trigonal RuSe2 (#164) by DFT (LDA) -> atomic volume 18.3 Å^3/atom; vs experimental value: RuSe2 (Pa-3): volume 17.42 Å³/atom (diffraction)
orthorhombic Ge3Si2Sn (#44), uniaxial strain ∥ [010]: -3% by GFN1-xTB (tight binding) -> atomic volume 24.1 Å^3/atom
orthorhombic ordered Hf0.5Zr0.5O2 (#59), uniaxial strain ∥ [010]: +1% by DFT-PBE -> atomic volume 11.4 Å^3/atom
LiBaP (P-6m2) by DFT (LDA) -> atomic volume 23.9 Å^3/atom
FeOF (Pmn21), -1.2% biaxial strain in the (001) plane by PET-OMat-S (machine-learned potential) -> atomic volume 11.5 Å^3/atom
monoclinic As2GaIn2P (#8), (001) biaxial strain, ε = +2% by r2SCAN+D4 -> atomic volume 25.9 Å^3/atom
monoclinic AlGaN4Sc2 (#12) by DFT (LDA) -> atomic volume 9.8 Å^3/atom
Ti2CoSi (F-43m), -2% biaxial strain in the (001) plane by MACE-MPA-0 (machine-learned potential) -> atomic volume 13.4 Å^3/atom
L12 LaSn3 (#221) by rev-vdW-DF2 -> atomic volume 29.0 Å^3/atom; vs experimental value: volume 27.34 Å³/atom (diffraction)
beta-Mo2N, (001) biaxial strain, ε = -2.4% by CHGNet 0.3.0 (machine-learned potential) -> atomic volume 12.2 Å^3/atom; vs experimental value: unstrained Mo2N (I41/amd): volume 11.76 Å³/atom (diffraction)
rhombohedral Al4As4GaP (#160), (0001) biaxial strain, ε = +2% by DFT (r2SCAN) -> atomic volume 23.1 Å^3/atom
ZnAl2O4 spinel (Fd-3m), -1.2% biaxial strain in the (001) plane by rigid-ion Morse (force field) -> atomic volume 9.2 Å^3/atom; vs experimental value: unstrained ZnAl2O4 (Fd-3m): volume 9.44 Å³/atom (diffraction)
monoclinic S3Se2Sn6Te (#10) by PET-OMat-S (machine-learned potential) -> atomic volume 27.3 Å^3/atom
rhombohedral FePd (#166), (0001) biaxial strain, ε = -1% by DFT-PBEsol -> atomic volume 13.2 Å^3/atom
orthorhombic HfO6Sr2Zr (#25) by DFT-PBEsol -> atomic volume 14.0 Å^3/atom
rock-salt PbSe (#225) by DFT (r2SCAN) -> atomic volume 29.5 Å^3/atom; vs experimental value: volume 28.67 Å³/atom (298 K, diffraction)
monoclinic AlB2N3 (#8) by DFT (r2SCAN) -> atomic volume 8.6 Å^3/atom
rhombohedral ordered MgS0.8Se0.2 (#160) by DFT-PBEsol -> atomic volume 23.2 Å^3/atom
rhombohedral ordered Hf0.5Zr0.5C (#166) by DFT-PBEsol -> atomic volume 12.5 Å^3/atom
hexagonal ordered CaS0.5Se0.5 (#187) by DFT-PBEsol -> atomic volume 29.1 Å^3/atom
cubic ordered GaSb0.25As0.75 (#215) by DFT-PBE -> atomic volume 25.6 Å^3/atom
monoclinic Pb2S3Se3Sn4 (#10), (001) biaxial strain, ε = -1.6% by DFT-PBE -> atomic volume 27.0 Å^3/atom
orthorhombic Al2CoLa (#65), (001) biaxial strain, ε = +2% by DFT-PBEsol -> atomic volume 19.9 Å^3/atom
tetragonal As2Fe2K (#139), uniaxial strain ∥ [100]: -1% by SevenNet-0 (machine-learned potential) -> atomic volume 19.9 Å^3/atom